{"compound": "Pb2ScTaO6", "space_group": "P4/mmm", "system": "at 8 GPa", "method": "DFT-PBE", "calculated smallest direct gap [eV]": 1.981}
{"compound": "MgZnO2", "space_group": "Cm, no. 8", "system": "uniaxially strained by -2.4% along [010]", "method": "rigid-ion Morse (force field)", "volume [Å³/atom]": 11.8}
{"compound": "diamond (carbon)", "method": "DFT-r2SCAN", "volume [Å³/atom]": 5.7, "measured": "volume 5.67 Å³/atom (323 K, diffraction)"}
{"compound": "TiSn3S4Te4", "space_group": "C2/m, no. 12", "system": "[100]–[010] shear strain: +3.6%", "method": "MACE-MPA-0 (machine-learned potential)", "energy relative to the unstrained cell [meV/atom]": 1.523, "shear stress [GPa]": 0.472}
{"compound": "L10 PtPd", "space_group": "P4/mmm", "system": "-1.5% biaxial strain in the (001) plane", "method": "DFT-PBEsol", "lowest optical phonon at the zone centre (negative if imaginary) [cm⁻¹]": 145.3}
{"compound": "Sc2O3", "space_group": "R-3c", "method": "PET-OMAD-S (machine-learned potential)", "lowest optical phonon at the zone centre (negative if imaginary) [cm⁻¹]": 200.3}
{"compound": "SnGeSSe3", "space_group": "P3m1, no. 156", "system": "uniaxially strained by -1% along [1-100]", "method": "DFT-HSE06", "calculated smallest direct gap [eV]": 1.137}
{"compound": "titanium dioxide", "space_group": "P6422, no. 181", "method": "DFT (LDA)", "mean electron effective mass [m_e]": 1.11, "measured": "TiO2 (anatase, I41/amd): electron mass 1 m_e (single crystal)"}